## monoclinic Al₂Mg₃P₄ [C2/c]
DD-PBE0 results
theoretical smallest direct gap: 2.124 eV
median of the energy distribution of optical transitions: 5.126 eV

## tetragonal GaCd₂LiS₄ [I4̄], +4.5% biaxial strain in the (001) plane
mBEEF results
theoretical smallest direct gap: 2.319 eV

## bcc Fe
PBEsol results
net magnetization: 2.1 Bohr magnetons per atom
measured: saturation moment per atom 2.22 μB (bulk)

## hexagonal PdS [P6₃/mmc], -1% biaxial strain in the (0001) plane
r2SCAN results
frequency of the lowest Γ-point optical mode (negative values denote imaginary frequencies): 91.81 cm-1

## monoclinic Au₈Ni₃ [C2/m]
MS-PBEl results
remark: doubtful: the average over energy may be far from the value at the Fermi level itself, and can even change the other way
DOS within ~0.4 eV of E_F: 0.991 states/eV per atom

## orthorhombic Bi₂Ba₂O₇ [Imma]
PBEsol results
DOS within ~0.4 eV of E_F: 0.251 states/eV per atom

## rhombohedral ordered Al₀.₅Ga₁.₅Te₃ [R3̄]
SG4 results
volume: 26 A^3/atom

## monoclinic WNb₁₂O₃₃, -1% biaxial strain in the (100) plane
r2SCAN results
theoretical electronic band gap: 2.6 eV

## orthorhombic NiFe₂ [Immm], +2% biaxial strain in the (010) plane
PBEsol+DMFT results
max. long-lived d moment (PM state): 1.736 Bohr magnetons
max. instantaneous d moment: 2.358 Bohr magnetons
quasiparticle mass enhancement: 3.809

## orthorhombic BeMgCd₄Se₄Te₂ [Pmm2], at 3 GPa
PBEsol results
volume: 26 A^3/atom

## parawollastonite-type CdSiO₃, -2% uniaxial strain along [010]
PBEsol results
volume: 13 A^3/atom
measured: unstrained CdSiO3 (P21/c): volume 12.62 Å³/atom (293 K, diffraction)

## trigonal NbTa₅ [P3̄m1], +1.5% uniaxial strain along [0001]
WC results
DOS within ~0.2 eV of E_F: 1.334 states/eV per atom

## orthorhombic Ag₄Li [Immm]
SevenNet-l3i5 (machine-learned potential) results
bulk modulus: 72 GPa

## monoclinic ordered CdGeP₀.₅As₁.₅ [C2]
SevenNet-l3i5 (machine-learned potential) results
remark: without LO-TO splitting
maximum zone-center phonon frequency (no LO-TO splitting): 321 cm-1

## trigonal NbHfCGe [P3̄m1], on the lattice of HfNbCSn
PBEsol+DMFT results
max. long-lived d moment (PM state): 0.083 Bohr magnetons
max. instantaneous d moment: 1.698 Bohr magnetons
quasiparticle mass enhancement: 1.043

## monoclinic PtVGe [P2₁/m]
PBEsol results
bulk modulus: 206 GPa

## tetragonal InMgCu₂Ag₂Sc₂ [P4̄m2]
PBEsol results
bulk modulus: 95 GPa

## tetragonal Ni₄Cu₃Co [P4/mmm], on the lattice of CoPt3Ni4
r2SCAN results
theoretical electronic band gap: 0.0 eV

## HfTa [Pm-3m], -0.75% biaxial strain in the (001) plane
PBEsol results
DOS within ~0.2 eV of E_F: 1.801 states/eV per atom
mean Fermi velocity ⟨v_F⟩: 4.395 10⁵ m/s
strain energy: -0.014 meV per atom
average in-plane stress (tensile positive): -0.235 GPa

## tetragonal PtIrLaSi₂ [P4/nmm]
LDA results
remark: doubtful: it includes the strain energy of another functional's geometry
formation energy: -1.1 eV/atom

## cubic UK₂Br₆ [Fm3̄m]
LDA+U results
net magnetization: 0.2 Bohr magnetons per atom

## tetragonal AlIrTiCa [P4/nmm], -1% biaxial strain in the (110) plane
PET-OMat-S (machine-learned potential) results
strain energy: 1.676 meV per atom
average in-plane stress (tensile positive): -1.514 GPa

## orthorhombic Ga₂Nb₅TiC₂ [Amm2]
PBEsol results
formation energy: -0.6 eV/atom

## rock-salt LaSb [Fm-3m]
BLYP results
DOS within ~0.2 eV of E_F: 0.082 states/eV per atom
energy relative to the P4/mmm phase: -372.5 meV per atom